When open-framework elemental silicon (Si24) is calculated with GGA-PBE, the bulk modulus is 77 GPa. Experimentally, it has a bulk modulus of 91 GPa (powder, synchrotron X-ray diffraction in a diamond anvil cell).
We ran PET-OMat-S (machine-learned potential) on Nb6C5N (C2/m) and found that its bulk modulus is 278 GPa.